formula; symmetry; theory; atomic volume [Å³/atom]; experiment
Cu5Pt5Sr2; #47; r2SCAN; 17.0; -
AsBiCd2O6; #36; r2SCAN; 14.2; -
Ge2Sb2Sc5; #64; r2SCAN; 22.0; -
TiNiSi-type LaPtSn; Pnma; r2SCAN+rVV10; 23.8; volume = 23.63 Å³/atom (diffraction)
molybdenum dibromide dioxide; #9; r2SCAN+D4; 22.7; -
chalcopyrite AsGa2Sb; -; r2SCAN+rVV10; 25.3; -
Rh5Sc2Sn; #55; r2SCAN; 15.6; -
ZnAlSbTe; Pmn21; r2SCAN+rVV10; 28.6; -